DFT results

Task: estimate the r2SCAN+rVV10 result for CsSbTe2 in R-3m.
Answer: shear modulus 17 GPa and Young's modulus 42 GPa

Task: estimate the r2SCAN+U result for Ni3Pt2O8 in C2/m.
Answer: net moment 0.00 μB per atom

Q: What does r²SCAN give for Ti4TaC2N3 in R-3m?
A: The density is 7.31 g/cm³, the energy above competing phases is 18 meV/atom, the cohesive energy is 7.14 eV/atom and the states at Fermi level is 0.35 per eV per atom.

Task: estimate the r2SCAN+U result for Sr2FeRuO6 in Fm-3m.
Answer: energy of formation -2.28 eV per atom

Q: What does r²SCAN give for Cu2ZnO3 in I-4m2?
A: The density is 5.98 g/cm³, the energy above competing phases is 39 meV/atom and the cohesive energy is 3.98 eV/atom.

Task: estimate the r2SCAN+rVV10 result for Rb2ScF5 in P4/mmm.
Answer: net moment 0.00 μB per atom

As measured, Ag6Mo2O7ClF3 (P3m1) has a volume of 14.97 Å³/atom (diffraction).
Task: estimate the r²SCAN result for Ag6Mo2O7ClF3 in P3m1.
Answer: volume 14.9 Å³ per atom

Task: estimate the HSEsol result for Tl2CdSnTe4 in I-42m.
Answer: energy of formation -0.36 eV per atom

Task: estimate the GGA-PBEsol result for NiRh2Ir in I-4m2.
Answer: net moment 0.11 μB per atom

Task: estimate the r2SCAN+rVV10 result for RbAuBrCl2 in P4/m.
Answer: volume 29.5 Å³ per atom

Q: What does HSE give for Pr2MgO4 in Cmce (remark: 4f levels left out)?
A: The calculated least direct gap is 4.76 eV.

Q: What does r2SCAN+rVV10 give for Cs4CaCl6 in R-3c?
A: The density is 3.28 g/cm³, the energy above competing phases is 10 meV/atom and the cohesive energy is 3.69 eV/atom.

Q: What does r2SCAN+rVV10 give for RbCoO2 in Cmce?
A: The net moment is 0.00 μB per atom.

Task: estimate the r²SCAN result for KNa2CuO2 in Pnnm.
Answer: density 3.09 g/cm³ and cohesive energy 3.33 eV/atom

Task: estimate the GGA-PBE result for CsAlGeO4 in P31c.
Answer: volume 17.6 Å³ per atom

Q: What does GGA-PBE give for Sr2Pd3O8 in R-3m?
A: The volume is 14.4 Å³ per atom.

Q: What does GGA-PBE give for NbVC2 in R-3m?
A: The shear modulus is 207 GPa and the Young's modulus is 504 GPa.

Q: What does G0W0 with the Bethe-Salpeter equation (from r2SCAN) give for SrB2O3F2 in P2_1/c?
A: The energy of the lowest direct exciton by G0W0 and the Bethe-Salpeter equation is 10.43 eV and the calculated binding energy of the exciton that the optical gap counts is 0.99 eV.

Task: estimate the r2SCAN+U+rVV10 result for Ca2CoRuO6 in C2/m.
Answer: largest atomic moment 1.50 μB, magnetisation 0.00 T and lead of parallel spins over the best other order -16 meV per magnetic atom

Q: What does r²SCAN give for Ni2AlSi in Fm-3m?
A: The density is 6.42 g/cm³, the energy above competing phases is 45 meV/atom, the cohesive energy is 4.93 eV/atom and the states at Fermi level is 0.28 per eV per atom.

Task: estimate the GGA-PBE result for double perovskite LiNd2IrO6 (remark: 4f moments left out).
Answer: largest atomic moment 0.80 μB, magnetisation 0.19 T, size of the spin polarisation at Fermi level 98 % and lead of parallel spins over the best other order 1 meV per magnetic atom

Q: What does r²SCAN give for LiCrMoCl7 in C2?
A: The calculated least direct gap is 1.40 eV.

Task: estimate the GGA-PBE result for TmCrO3 in Pnma.
Answer: density 8.26 g/cm³ and energy above competing phases -15 meV/atom

Task: estimate the HSE result for barium orthotitanate in Fmm2.
Answer: calculated band gap 3.63 eV

Task: estimate the G0W0@r2SCAN, before the exciton result for KMgBr3 in R3m.
Answer: calculated band gap by G0W0, before the exciton 6.26 eV

Task: estimate the diffusion Monte Carlo on cohesion (with LDA's fixed nodes) result for Be3P2 in P42/nmc.
Answer: cohesive energy by diffusion Monte Carlo 3.65 eV per atom

Task: estimate the HSE result for Ba3Hf2O7 in I4/mmm (no spin).
Answer: calculated least direct gap 5.28 eV and density 7.72 g/cm³

Q: What does HSE give for CsAuC2 in P4/mmm?
A: The calculated band gap is 2.70 eV.

Q: What does an optimally tuned hybrid (PBE-based) give for CsAlH2 in Cmcm?
A: The tuned share of exact exchange at short range is 30.4 % and the spread of the Wannier function that it's tuned on is 5.04 Å².

Task: estimate the HSE result for K3InBr4 in R3m.
Answer: calculated band gap 2.72 eV

Q: What does r²SCAN give for Sr2GeS4 in P2_1?
A: The volume is 27.1 Å³ per atom.

Q: What does r²SCAN give for Ba2LuNbO6 in P21/c?
A: The density is 7.13 g/cm³, the energy above competing phases is 176 meV/atom and the cohesive energy is 6.42 eV/atom.